Task: estimate the r²SCAN result for Fe3S4 (iron sulfide) (space group Fd-3m, no. 227) (at 5 GPa) (remark: doubtful).
Answer: volume per atom 15.1 Å³/atom
In experiments on Fe3S4 (R-3m) at ambient pressure, the volume is 17.13 Å³/atom (diffraction).

Q: What does PBEsol give for SrAl2H2 (strontium aluminum hydride) (space group P-3m1, no. 164) (remark: doubtful)?
A: The Drude ħω_p (c-axis component) is 1.624 eV and the c-axis resistivity–mean free path product is 101.1 10⁻¹⁶ Ω m².

Task: estimate the r²SCAN+SOC result for Ca6InGaO2 (space group Fm-3m) (at 2 GPa).
Answer: computed E_g 0.00 eV

Task: estimate the SevenNet-0 (machine-learned potential) result for Ag2InBO4 (space group I-4, no. 82).
Answer: ΔH_f -1.20 eV atom⁻¹

Q: What does vdW-DF give for ordered Ba1.5Sr0.5CdS3 (space group Cm, no. 8)?
A: The ΔH_f is -1.88 eV atom⁻¹.

Task: estimate the WC result for La4Ga2Sn3Ge3 (space group C2).
Answer: computed E_g 0.00 eV

Task: estimate the r²SCAN result for Ba2Lu2O5 (barium lutetium oxide) (space group P4/mmm, no. 123) (at 4 GPa).
Answer: a 4.273 Å, length of lattice vector c 8.160 Å, crystallographic density D_x 7.854 g/cc, average nearest-neighbour interatomic distance 2.279 Å, minimum first-shell distance around Ba 2.750 Å and maximum first-shell Ba–neighbour separation r_max 3.175 Å

Q: What does SevenNet-0 (machine-learned potential) give for the Ti-Mo-Au-Al compound TiMoAuAl (space group Pmmm, no. 47)?
A: The ΔH_f is -0.46 eV atom⁻¹.